Simulation summary

HSE06 hybrid DFT gives BN in P6$_3$/mmc, #194 a calculated least direct gap of 5.42 eV. Experiment gives BN (hexagonal (layered), P63/mmc) a smallest direct gap of 6.42 eV (film, 300 K, photocurrent excitation spectroscopy). r²SCAN+rVV10 gives intermetallic RbTi$_3$Bi$_5$ in P6/mmm, #191 a volume of 29.5 Å³/atom. r2SCAN meta-GGA gives the potassium gallium aluminum oxide K$_2$GaAlO$_4$ in Pbca, #61 (temperature: 300) a mean lattice thermal conductivity with one isotope of each element at 300 K by the Boltzmann equation in r2SCAN of 1.47 W/(m K), a share of the heat-carrying phonons' scattering that is by four-phonon collisions at 300 K by the Boltzmann equation in r2SCAN of 23.5 % and a free path beyond which half of the heat is carried at 300 K by the Boltzmann equation in r2SCAN of 3.5 nm. r2SCAN meta-GGA gives the (100) face of silver palladium tungsten sulfide Ag$_2$PdWS$_4$ in P-42m, #111 (remark: may be polar) a surface energy of 0.44 J/m2. Boltzmann equation in PET-MAD, on a structure that the potential relaxed and DFT didn't gives WTe$_3$O$_{12}$ in R-3, #148 (temperature: 300) a share of the lattice thermal conductivity that is tunnelling between modes at 300 K by the Boltzmann equation in a learned potential of 3.00 %, a share of the heat-carrying phonons' scattering that is by four-phonon collisions at 300 K by the Boltzmann equation in a learned potential of 3.0 %, a free path beyond which half of the heat is carried at 300 K by the Boltzmann equation in a learned potential of 68.0 nm, a lattice thermal conductivity along a at 300 K by the Boltzmann equation in a learned potential of 26.60 W/(m K), a lattice thermal conductivity along b at 300 K by the Boltzmann equation in a learned potential of 26.60 W/(m K) and a lattice thermal conductivity along c at 300 K by the Boltzmann equation in a learned potential of 35.40 W/(m K). r2SCAN meta-GGA predicts that intermetallic Ti$_2$Rh$_5$Ga in Pbam, #55 has a density of 10.11 g/cm³, an energy above competing phases of -31 meV/atom, a cohesive energy of 5.77 eV/atom and a states at Fermi level of 0.56 per eV per atom. r2SCAN meta-GGA predicts that Ca2MgPd2 in Immm has a mean ε2 of the transitions between bands from 800 to 2500 nm of 25.0, a mean absorption of a small sphere in water from 700 to 1350 nm of 6.4 μm² per μm³ and a mean absorption of a small sphere in water from 400 to 700 nm of 34.2 μm² per μm³. r2SCAN meta-GGA gives ZnAlSbTe in Pmn21 a density of 4.89 g/cm³, an energy above competing phases of 9 meV/atom and a cohesive energy of 2.88 eV/atom. r2SCAN meta-GGA gives Th3P4-type Th$_3$Sb$_4$ a bulk modulus of 82 GPa. r2SCAN meta-GGA gives the lithium nickel silicide LiNiSi in Pnma, #62 a bulk modulus of 97 GPa. r²SCAN+U predicts that CaCo$_2$Sb$_2$O$_8$ in Cmc2$_1$, #36 has a largest atomic moment of 2.57 μB, a magnetisation of 0.00 T and a lead of parallel spins over the best other order of -8 meV per magnetic atom. r2SCAN meta-GGA predicts that the lithium thallium sulfide LiTlS in P4/nmm, #129 has a net moment of 0.00 μB/atom. r²SCAN+rVV10 predicts that Rb₂BaGeTe₄ in No. 121 has an energy of formation of -1.07 eV/atom. r2SCAN meta-GGA gives BaSiI in I-4, #82 (temperature: 300) a lattice thermal conductivity along c at 300 K by the Boltzmann equation in r2SCAN of 0.29 W/(m K). r²SCAN+D4 predicts that the hafnium carbide Hf$_2$C in R-3m, #166 has an energy of formation of -0.74 eV/atom. r²SCAN's bands fitted to HSE06's (without spin-orbit coupling) gives Bi$_3$SbS$_6$ in R-3m, #166 (temperature: 900, bands: hse06, doping: 19) a band gap of the bands used, in HSE06, negative for an overlap of 0.99 eV.